{"formula": "monoclinic Mg2YNbO6", "sg": "Cc, #9", "xc": "MACE-MPA-0 (machine-learned potential)", "mean atomic volume [Å3/atom]": 13.6}
{"formula": "trigonal Au3CuSn4", "sg": "P-3m1, #164", "xc": "PET-MAD-S 1.6 (machine-learned potential)", "mean atomic volume [Å3/atom]": 21.8}
{"formula": "BaEuAl8", "sg": "Cmmm", "xc": "DFT-PBE", "net magnetization [μB/atom]": 0.69}
{"formula": "Pt5InP", "sg": "P4/mmm", "case": "-1% biaxial strain in the (110) plane", "xc": "WC", "N(E) within ~0.2 eV of EF [states/eV per atom]": 0.185}
{"formula": "monoclinic ZrPtNi2Si4", "sg": "Pm, #6", "xc": "SevenNet-l3i5 (machine-learned potential)", "remark": "doubtful: it relaxed to a cell whose proportions differ from the given one's by over 8%", "G_Hill [GPa]": 35.37, "modulus of elasticity (Hill average) [GPa]": 98.33}
{"formula": "cubic SrVO3", "sg": "Pm-3m, #221", "case": "non-spin-polarized", "xc": "DFT (LDA)", "N(E) within ~0.4 eV of EF [states/eV per atom]": 0.310, "energy relative to the solution obtained from ferromagnetic initial spins [meV per V atom]": 0.00}
{"formula": "MoSiC2", "sg": "P63mc", "xc": "DFT-PBE", "lowest zone-center optical phonon frequency (negative if imaginary) [cm⁻¹]": 79.43}
{"formula": "tetragonal thallium metaphosphate", "sg": "P-42_1c, #114", "case": "+0.5% [001] uniaxial strain", "xc": "DFT-PBEsol", "electron band mass [m₀]": 0.56}
{"formula": "sinoite (disilicon dinitride oxide)", "xc": "PBEsol+D3(BJ)", "electron band mass [m₀]": 0.46}
{"formula": "rhombohedral bismuth(III) selenide", "case": "+3% isotropic strain within the (0001) plane", "xc": "PBE+D3(BJ)", "mean atomic volume [Å3/atom]": 28.9, "lab value": "unstrained Bi2Se3 (R-3m): volume 28.38 Å³/atom (diffraction)"}
{"formula": "trigonal CdGe2SiTe5", "sg": "P3m1, #156", "case": "-0.8% isotropic strain within the (0001) plane", "xc": "DFT (LDA)", "N(E) within ~0.2 eV of EF [states/eV per atom]": 0.582, "average in-plane stress (tensile positive) [GPa]": -0.253}
{"formula": "monoclinic B4N3Sb", "sg": "Cm, #8", "xc": "DFT-PBE", "ΔHf [eV per atom]": -0.29}
{"formula": "monoclinic hafnium orthosilicate", "sg": "P2_1, #4", "xc": "SevenNet-0 (machine-learned potential)", "mean atomic volume [Å3/atom]": 21.5, "lab value": "HfSiO4 (I41/amd): volume 10.73 Å³/atom (diffraction)"}
{"formula": "cubic Li2NaAs", "sg": "Fm-3m, #225", "xc": "SevenNet-0 (machine-learned potential)", "ΔHf [eV per atom]": -0.59}
{"formula": "hexagonal close-packed samarium", "xc": "PBEsol+SOC", "N(E) within ~0.2 eV of EF [states/eV per atom]": 7.820, "mean Fermi speed [10⁵ m/s]": 0.552, "largest local magnetic moment (spin contribution) [μ_B]": 5.741, "lab value": "Sm (rhombohedral, R-3m): ordered moment 0.1 μB (for Sm)"}
{"formula": "α-GaPO4", "sg": "P3121", "case": "at 16 GPa", "xc": "SevenNet-l3i5 (machine-learned potential)", "mean atomic volume [Å3/atom]": 10.4, "lab value": "GaPO4 (P3121) at ambient pressure: volume 12.74 Å³/atom (293 K, diffraction)"}